Calculated properties

Q: What does PET-OMat-S (machine-learned potential) give for the indium gallium aluminum antimonide InGaAlSb3 (space group P3m1, #156)?
A: The lowest optical phonon at the zone centre (negative if imaginary) is 32.57 cm⁻¹.

Task: estimate the DFT (PBE) result for SnSi5C3Ge3 (space group P3m1) (+0.5% uniaxial strain along [0001]).
Answer: lattice constant a 3.581 Å, lattice constant c 18.12 Å, density 4.232 g/cm³, mean distance to the nearest neighbour 2.085 Å, shortest distance from C to its first shell of neighbours 1.895 Å and longest distance from C to its first shell of neighbours 2.139 Å

Q: What does DFT (PBEsol) give for h-WO3 (space group P6/mmm, #191) (at 15 GPa)?
A: The volume is 13.9 Å³/atom.
Measurements on WO3 (P6/mmm) at ambient pressure find a volume of 14.99 Å³/atom (diffraction).

Task: estimate the DFT (PBE) result for NbRuMo2 (space group Fm-3m).
Answer: Poisson's ratio (Hill average) 0.333, longitudinal speed of sound in a polycrystal 6.010 km/s, transverse speed of sound in a polycrystal 3.005 km/s and elastic Debye temperature 399.9 K

Task: estimate the AM05 result for the cobalt gold oxide Co3Au3O8 (space group R32, #155).
Answer: density of states within about 0.4 eV of the Fermi level 0.774 states/eV per atom, spin polarisation near the Fermi level -68.13 % and largest spin moment on one atom 1.260 μB

Task: estimate the DFT (LDA) result for CoCuSb6 (space group Pmn21) (+4.5% uniaxial strain along [010]).
Answer: density of states within about 0.4 eV of the Fermi level 0.518 states/eV per atom, energy relative to the unstrained cell 8.148 meV/atom and uniaxial stress, positive in tension 2.186 GPa

Q: What does DFT (LDA) give for bcc Na?
A: The density of states within about 0.2 eV of the Fermi level is 0.413 states/eV per atom, the mean Fermi velocity is 11.53 10⁵ m/s, the shear modulus (Hill average) is 4.22 GPa, the Young's modulus (Hill average) is 11.10 GPa, the elastic constant C11 is 12.31 GPa and the elastic constant C12 is 8.85 GPa.
Measurements on it find a shear modulus of 2.53 GPa (bcc, 298 K), a Young's modulus of 3.9 GPa (polycrystal, 295 K, nanoindentation), a C11 of 7.3 GPa (300 K) and a C12 of 6.33 GPa (single crystal, 298 K).

Task: estimate the AM05 result for WTi3O8 (space group C2/m) (+2% biaxial strain in the (001) plane) (remark: doubtful: the result may owe much to the strain of another method's geometry).
Answer: spin polarisation near the Fermi level 13.90 % and largest spin moment on one atom 0.373 μB

Q: What does DFT (PBE) give for ordered Pb3WO5Br1.5Cl0.5 (space group Amm2, #38) (-1% uniaxial strain along [001])?
A: The hole mass (harmonic mean over directions) is 0.969 m_e, the energy relative to the unstrained cell is 0.277 meV/atom and the uniaxial stress, positive in tension is -0.311 GPa.

Task: estimate the DFT (PBE) result for the zirconium tungsten silicide ZrWSi2 (space group P-6m2, #187).
Answer: formation energy -0.21 eV/atom

Task: estimate the rev-vdW-DF2 result for CdSiTe2 (space group P-6m2, #187).
Answer: density 5.222 g/cm³, mean distance to the nearest neighbour 2.721 Å, lattice constant a 4.709 Å, lattice constant c 13.11 Å and mean distance from the Te site to its first shell of neighbours 2.828 Å

Task: estimate the SCAN result for V2HfMoS8 (space group Cmmm).
Answer: density of states within about 0.4 eV of the Fermi level 0.434 states/eV per atom, spin polarisation near the Fermi level 65.69 % and largest spin moment on one atom 1.500 μB